Task: estimate the DFT (PBEsol) result for ScYAl₂O₆ (P-3m1).
Answer: formation energy -3.35 eV atom⁻¹

Task: estimate the PBEsol+DMFT result for Ta4CrFe3 (I4/mmm).
Answer: calculated band gap Eg 0.00 eV

Task: estimate the HISS result for MgVF₆ (C2/m) (under biaxial strain of +1% in the (100) plane).
Answer: net magnetic moment μ 0.12 μB/atom

Task: estimate the HSE06 hybrid DFT result for KCN₅O₂ (Cc) (under biaxial strain of -1% in the (001) plane).
Answer: V/N 14.5 Å^3/atom

Task: estimate the PET-OMat-S (machine-learned potential) result for Ti₂NbPt₃ (Amm2).
Answer: formation energy -0.51 eV atom⁻¹

Q: What does DFT (PBEsol) give for Cs₂H₂Te (C2/c) (remark: doubtful)?
A: The hole effective mass (harmonic mean over directions) is 1.793 m0.

Task: estimate the DFT-LDA result for MoCo₂Pt (I4/mmm) (at a pressure of 7.5 GPa).
Answer: calculated band gap Eg 0.00 eV

Task: estimate the SevenNet-0 (machine-learned potential) result for β-quartz SiO₂.
Answer: formation energy -2.83 eV atom⁻¹
In the lab, SiO2 (alpha quartz, P3121) shows a formation enthalpy of -910.94 kJ/mol.

Q: What does HSE06 hybrid DFT give for ErSb₂O₄Cl (P4/mmm)?
A: The net magnetic moment μ is 0.38 μB/atom.

Q: What does MS-PBEl give for L12 CoPt₃ (uniaxial strain ε = +0.5% along [001])?
A: The average DOS within approximately ±0.2 eV of the Fermi level is 1.365 states/eV per atom, the average Fermi velocity is 3.267 10⁵ m/s, the spin polarisation in the vicinity of the Fermi level is -49.24 % and the maximum atom-resolved spin moment is 2.186 μB.
When unstrained CoPt3 (L1_2 ordered, Pm-3m) is measured, the ordered moment is 1.64 μB (for Co, bulk, chemically ordered, polarized neutron scattering).

Q: What does rVV10 give for TiBr₂Cl (Ama2)?
A: The average DOS within approximately ±0.2 eV of the Fermi level is 0.953 states/eV per atom, the spin polarisation in the vicinity of the Fermi level is 59.76 % and the maximum atom-resolved spin moment is 0.202 μB.

Task: estimate the PET-MAD-S 1.6 (machine-learned potential) result for In₄NP₂As (P3m1).
Answer: lowest Γ-point phonon frequency excluding acoustic modes (imaginary reported as negative) 38.78 cm⁻¹

Task: estimate the PET-MAD-S 1.6 (machine-learned potential) result for PtPd₂Cu (P4/mmm).
Answer: stiffness matrix element C44 86.61 GPa, Poisson's ratio (Voigt–Reuss–Hill average) 0.353, polycrystalline P-wave velocity 4.437 km/s, aggregate shear-wave velocity VS 2.115 km/s and θD^el 292.4 K

Q: What does WC give for MnTiVO₄ (Cm)?
A: The net magnetic moment μ is 0.37 μB/atom.

Q: What does HSE06 hybrid DFT give for Ag₁₂In₃Au (Fmm2)?
A: The formation energy is -0.07 eV atom⁻¹.

Q: What does r2SCAN meta-GGA give for BaSrNb₄O₁₂ (P2/m) (under biaxial strain of -1.2% in the (100) plane)?
A: The average electron effective mass is 0.97 m0.

Task: estimate the CHGNet 0.3.0 (machine-learned potential) result for SiZrTi₂O₈ (P422).
Answer: V/N 9.9 Å^3/atom

Task: estimate the r2SCAN meta-GGA result for Sn4H8N2S2 (C2/c) (+2% biaxial strain in the (001) plane).
Answer: average electron effective mass 0.68 m0

Q: What does WC give for Zr3NbAl2C2 (P3m1)?
A: The calculated band gap Eg is 0.00 eV.

Q: What does r2SCAN0 give for TlPbGeO3F (P-6m2)?
A: The calculated band gap Eg is 4.19 eV.

Q: What does TM give for rutile MgF₂ (under biaxial strain of +2% in the (110) plane)?
A: The V/N is 11.1 Å^3/atom.
Experiment gives unstrained MgF2 (P42/mnm) a volume of 10.73 Å³/atom (diffraction).

Q: What does r2SCAN meta-GGA give for ordered NiS₀.₅Se₀.₅ (P-4m2)?
A: The V/N is 17.0 Å^3/atom.

Q: What does DFT (PBEsol) give for BaSrZr₂O₆ (Amm2)?
A: The distance from Ba to its farthest first-shell neighbor is 3.019 angstrom.

Q: What does r2SCAN+rVV10 give for TaPt₂SSe₅ (P3m1)?
A: The bulk modulus is 43 GPa.